Calculated properties

LiNbN2 (R-3m) by PET-OMat-S (machine-learned potential) -> volume per atom 10.6 Å^3/atom
PbCdS2 (R3m, rhombohedral) by HSE06@PBE -> calculated minimum direct band gap 2.427 eV
Cu2InScO4 (P2/m) by GGA-PBE (remark: doubtful) -> hole conductivity effective mass (directional harmonic mean) 4.402 m0
InGa3O6 (Cm), -3% uniaxial strain along [001] by revPBE+D3(BJ) -> calculated minimum direct band gap 1.327 eV; vs experiment: In0.5Ga1.5O3 (alloy, monoclinic beta-Ga2O3 type (dominant), C2/m): band gap = 4.55 eV (film)
Ta2W2MoN5 (P3m1, trigonal) by PET-MAD-S 1.6 (machine-learned potential) -> isotropic shear modulus μ (Hill approximation) 119.7 GPa, E_VRH 315.4 GPa, elastic stiffness coefficient c11 484.1 GPa, elastic stiffness coefficient c12 187.9 GPa, elastic stiffness coefficient c13 171.6 GPa, elastic stiffness coefficient c33 564.3 GPa
Ni3Sn4 (C2/m, monoclinic), P = 6 GPa by DFT-LDA -> volume per atom 16.2 Å^3/atom; vs experiment: Ni3Sn4 (C2/m) at ambient pressure: volume = 17.86 Å³/atom (diffraction)
RuZrTiN3 (P3m1, trigonal), in the unit cell of HfZrTiN3 by GGA-PBEsol -> density of states within about 0.2 eV of the Fermi energy 0.488 states/eV per atom
BiSe (bismuth monoselenide) (P63mc, hexagonal) by GFN1-xTB (tight binding) -> volume per atom 26.7 Å^3/atom; vs experiment: BiSe (Fm-3m): volume = 26.87 Å³/atom (diffraction)
TiMoC (P31m, trigonal), in the unit cell of HfMoC by GGA-PBE -> density of states within about 0.2 eV of the Fermi energy 0.702 states/eV per atom
Mo2SSeTe2 (P3m1), -0.75% biaxial strain in the (0001) plane by DFT-LDA -> calculated VBM–CBM gap 0.28 eV
TiAu3Al8 (C222, orthorhombic) by SCAN -> density of states within about 0.4 eV of the Fermi energy 0.365 states/eV per atom
ordered Cd0.5Zn0.5S (P3m1, trigonal) by GGA-PBEsol -> volume per atom 21.9 Å^3/atom
cubic perovskite barium titanate, -1% biaxial strain parallel to (001) by GGA-PBE -> calculated VBM–CBM gap 1.69 eV; vs experiment: unstrained BaTiO3 (Pm-3m): band gap = 3.41 eV (thermal gap from high-temperature equilibrium conductivity (above 600 C), conductivity minimum vs PO2)
CsCrP2Se7 (C2, monoclinic), +1% axial strain in the [100] direction by GGA-PBEsol -> magnetic moment per atom 0.27 Bohr magnetons per atom
Ca4PBiO (I4mm, tetragonal), +1% (100) biaxial strain, out-of-plane dimension fixed by GGA-PBE -> minimum optical phonon frequency ω_min at the Γ point (imaginary modes negative) 74.88 cm-1
CdSnP2 (cadmium tin phosphide) (P3m1, trigonal), +0.5% axial strain in the [11-20] direction by GGA-PBEsol -> mean transverse strain ε_trans -0.182 %
chalcopyrite MgSiP2 (I-42d) by GGA-PBE -> volume per atom 21.2 Å^3/atom; vs experiment: volume = 20.65 Å³/atom (diffraction)
RuCo2Ni2Si10 (I4mm, tetragonal), -0.75% biaxial strain parallel to (001) by GGA-PBEsol -> unit-cell parameter a 3.756 angstrom, c-axis length 27.70 angstrom, ρ_calc 5.245 g/cc, average nearest-neighbor distance 2.305 angstrom, shortest Ni nearest-neighbour distance 2.294 angstrom, longest Ni bond length in the first coordination shell 2.350 angstrom
CaPbNb2O6 (Amm2, orthorhombic) by GGA-PBEsol -> ρ_calc 6.913 g/cc, average nearest-neighbor distance 2.128 angstrom, unit-cell parameter a 4.048 angstrom, b 7.916 angstrom, c-axis length 7.932 angstrom, shortest Pb–X distance (X any atom) 2.593 angstrom
SnGeSi4 (P3m1, trigonal) by LAK -> volume per atom 23.5 Å^3/atom
LaBiAl2O6 (R32) by GGA-PBE -> volume per atom 11.2 Å^3/atom
CaBr2 (calcium bromide) (P42/mnm, tetragonal), in the unit cell of CaCl2 by HSE06@PBE -> calculated minimum direct band gap 5.811 eV
wurtzite lithium chloride by PBE+D3 (remark: without LO-TO splitting) -> top zone-centre optical mode 388 cm-1; vs experiment: LiCl (Fm-3m): highest zone-centre phonon = 201 cm⁻¹ (film, far-infrared transmission)
MoSeTe (P-6m2, hexagonal) by GW (G0W0@PBE) -> calculated minimum direct band gap 1.013 eV
MgZnSn2O6 (R3, rhombohedral) by r²SCAN -> ΔEf -2.02 eV atom⁻¹
TiSeTe, 2D sheet, in the unit cell of HfSeTe by GGA-PBE (remark: doubtful) -> electron work function 4.97 eV
WMoSe4 (Pmma), +0.5% biaxial strain in the (001) plane by PBE+D3(BJ) -> calculated minimum direct band gap 1.083 eV; vs experiment: unstrained WMoSe4 (alloy, P63/mmc): smallest direct gap = 1.56 eV (optical absorption at room temperature)
ScInAl2O6 (R3, rhombohedral) by GGA-PBEsol -> total (electronic + ionic) dielectric constant 14.4
MnRuPt3Ni3 (P4mm, tetragonal), +3% biaxial strain parallel to (001) by r²SCAN -> magnetic moment per atom 1.21 Bohr magnetons per atom
MoSe2 (P-3m1) by rev-vdW-DF2 -> unit-cell parameter a 3.284 angstrom, c-axis length 6.553 angstrom, ρ_calc 6.888 g/cc, average nearest-neighbor distance 2.556 angstrom; vs experiment: MoSe2 (2H, P63/mmc): density = 6.9 g/cm³
beta-gallium oxide (C2/m, monoclinic) by GGA-PBE (remark: doubtful: it includes the strain energy of another functional's geometry) -> ΔEf -1.79 eV atom⁻¹; vs experiment: formation enthalpy = -1083.5 kJ/mol (298 K)
Ga3Al2N2As3 (Imm2, orthorhombic) by PET-MAD-S 1.6 (machine-learned potential) -> volume per atom 17.4 Å^3/atom